At the PBE+D3(BJ) level, ordered LiAlSi$_{1.5}$Ge$_{0.5}$O$_{6}$ (P1, No. 1) shows a directional harmonic mean hole mass ⟨1/m$_{h}$*⟩⁻¹ of 2.176 m0.
According to PBEsol+D3(BJ), In$_{4}$N$_{3}$Sb (Pmm2, No. 25) (remark: doubtful) has an electronic density of states near the Fermi level (within about 0.4 eV) of 0.166 states/eV per atom.
According to DFT (PBE), the (110) surface of zinc-blende GaP (F-43m) (5.8 Å film) has an E$_{vac}$ − E$_{VBM}$ of 5.41 eV. When it is measured, the ionisation energy is 5.95 eV ((110) face).
At the PBEsol+D3(BJ) level, a (110)-oriented surface of gamma-copper(I) bromide (8.1 Å film) shows an E$_{vac}$ − E$_{VBM}$ of 5.10 eV.
According to PET-OMat-S (machine-learned potential), Sc4AlN5 (C2/m) has a mean atomic volume of 11.0 A^3/atom.
According to MACE-MPA-0 (machine-learned potential), the Pd$_{\mathrm{Li}}$ defect (site 2 of 2) in ordered LiTa$_{0.5}$Nb$_{0.5}$O$_{3}$ (R3, No. 146) (1 in 8) has a ΔE$_{sub}$ of 5.20 eV.
At the DFT (PBEsol) level, magnesium phosphide (Pn$\bar{3}$m, No. 224) shows a mean atomic volume of 21.4 A^3/atom. In experiments on it, the volume is 20.75 Å³/atom (diffraction).
At the SevenNet-0 (machine-learned potential) level, the (111) surface of Fe3Si (Pm-3m) (4.1 Å film) shows a surface energy γ of 1.79 J/m^2.